NaLaVO4 (space group P4/nmm), -2.25% uniaxial strain along [001] | HSE12 (remark: not the ground state) | volume per atom 12.6 Å^3/atom
In5GaN2P2As2 (space group P1) | HSE06 hybrid DFT | average DOS within approximately ±0.4 eV of the Fermi level 0.033 states/eV per atom | ΔE_mix vs. Cm Ga3NPAs and Cm In3NPAs 32.52 meV/atom
trigonal lithium yttrium arsenide Li3YAs2 (space group No. 164) | DFT (PBEsol) | computed energy gap 0.00 eV
tetragonal intermetallic FeCu2In4 (space group No. 139) | r2SCAN+rVV10 (remark: not the ground state) | average DOS within approximately ±0.2 eV of the Fermi level 0.303 states/eV per atom | degree of spin polarisation around E_F -13.93 % | maximum atom-resolved spin moment 2.223 μ_B
monoclinic gallium niobium oxide GaNbO4 (space group No. 12) | r2SCAN+rVV10 | volume per atom 12.4 Å^3/atom; vs measured: GaNbO4 (C2): volume 12.59 Å³/atom (diffraction)
Ni3Sb (space group P63/mmc) | WC (remark: doubtful: it includes the strain energy of another functional's geometry) | formation enthalpy -0.16 eV atom⁻¹; vs measured: Ni3Sb (δ, Pmmn): formation enthalpy -75.3 kJ/mol
monoclinic calcium lead oxide Ca2Pb3O8 (space group No. 12) | r2SCAN meta-GGA | min. optical phonon freq. at Γ (imag. as negative) 74.00 1/cm | relative permittivity ε_r (electronic contribution, averaged over directions) 4.246 | static refractive index n(0) averaged over directions 2.061
CaTiO3 (space group R-3) | r2SCAN meta-GGA | D_calc 3.705 g/cm³ | average nearest-neighbour interatomic distance 1.969 angstrom | lattice parameter a 5.296 angstrom | lattice parameter c 15.05 angstrom | mean bond length at the Ca site for 6-fold coordination 2.355 angstrom; vs measured: CaTiO3 (orthorhombic, Pnma): density 4.1 g/cm³
trigonal tin germanide SnGe5 (space group No. 156), at 1.5 GPa | DFT-LDA | min. optical phonon freq. at Γ (imag. as negative) 47.57 1/cm
tetragonal zirconium gallium silicide Zr4GaSi (space group No. 97) | BEEF-vdW | volume per atom 20.0 Å^3/atom
hexagonal intermetallic Sc2Pb (space group No. 194) | r2SCAN-L | volume per atom 23.4 Å^3/atom
monoclinic barium strontium magnesium oxide BaSr2Mg2O5 (space group No. 12) | r2SCAN meta-GGA | mean bond length between the Mg site and its 6 nearest neighbours 2.311 angstrom
orthorhombic ordered In0.5Ga0.5S (space group No. 31) | PET-OMat-S (machine-learned potential) (remark: doubtful: it relaxed to a cell whose proportions differ from the given one's by over 8%) | volume per atom 25.3 Å^3/atom
cubic cesium potassium iridium hydride Cs2KIrH6 (space group No. 225) | HSE06 hybrid DFT | bulk modulus K 23 GPa
tetragonal intermetallic Ir5Ni (space group No. 123) | r2SCAN+rVV10 | volume per atom 13.5 Å^3/atom
BiSBr (space group P3m1) | DFT-LDA (remark: without LO-TO splitting) | ω_max(Γ) 262 1/cm; vs measured: BiSBr (Pnma): highest zone-centre phonon 287 cm⁻¹ (at room temperature, by Raman spectroscopy, on crystals)
BaZrPt (space group P4/nmm) | MACE-MPA-0 (machine-learned potential) | volume per atom 30.0 Å^3/atom
rhombohedral ordered In0.5Ga0.5As0.5P0.5 (space group No. 160) | vdW-DF-cx (remark: doubtful: it includes the strain energy of another functional's geometry) | formation enthalpy -0.09 eV atom⁻¹
wurtzite GaSb (space group No. 186) | PET-OMAD-S (machine-learned potential) (remark: without LO-TO splitting) | ω_max(Γ) 214 1/cm; vs measured: GaSb (zinc blende, F-43m): highest zone-centre phonon 225.6 cm⁻¹ (Raman scattering)
tetragonal ordered Hf0.5Zr1.5Pd (space group No. 99), at 2 GPa | r2SCAN meta-GGA | volume per atom 19.5 Å^3/atom
cubic perovskite BaMoO3 (space group Pm-3m), -2% uniaxial strain along [111] | HSE06 hybrid DFT (remark: without LO-TO splitting) | ω_max(Γ) 559 1/cm
triclinic ordered SnS1.5Te0.25Se0.25 (space group No. 1) | rVV10 | volume per atom 26.1 Å^3/atom
trigonal ordered Ga0.5Al0.5P0.75As0.25 (space group No. 156) | r2SCANh | computed energy gap 2.00 eV
tetragonal In2B2AsSb3 (space group No. 115) | HSE06 hybrid DFT | formation enthalpy 0.22 eV atom⁻¹
monoclinic ordered Pb2CdSe2.5S0.5 (space group No. 12) | DFT (PBEsol) (remark: doubtful: it relaxed to a cell whose proportions differ from the given one's by over 8%) | v_t (polycrystal) 1.809 km/s | Debye temperature (elastic) 203.3 K
orthorhombic Ga3AlP3N (space group No. 25) | MACE-MPA-0 (machine-learned potential) | volume per atom 17.9 Å^3/atom
monoclinic potassium lanthanum niobium oxide KLa2NbO6 (space group No. 12), -2% (001) biaxial strain | DFT (PBEsol) | min. optical phonon freq. at Γ (imag. as negative) 98.76 1/cm
BeCdGeTe4 (space group I-4) | r2SCAN meta-GGA | effective mass of electrons 0.31 m0
hexagonal ZrTiNSe (space group No. 187) | DFT (PBEsol) | C33 315.0 GPa | C44 125.1 GPa | Poisson's ratio (Voigt–Reuss–Hill average) 0.246 | longitudinal sound velocity v_l (polycrystalline) 6.789 km/s | v_t (polycrystal) 3.942 km/s | Debye temperature (elastic) 538.8 K
scheelite-type CaMoO4, -2% (001) biaxial strain | DFT (PBEsol) | volume per atom 12.5 Å^3/atom; vs measured: unstrained CaMoO4 (I41/a): volume 12.99 Å³/atom (298 K, diffraction)
CsIF (space group I4/mmm) | DD-r2SCANH | computed energy gap 4.44 eV
Zr2S (space group P-3m1) | DFT (PBEsol) | average DOS within approximately ±0.2 eV of the Fermi level 0.461 states/eV per atom | average Fermi velocity 3.200 10⁵ m/s | isotropically averaged Drude plasma energy 2.865 eV | ab-plane unscreened plasma frequency 2.659 eV | bare c-axis plasma frequency ω_p,c 3.236 eV | ⟨ρλ⟩ (orientational average) 25.50 10⁻¹⁶ Ω m²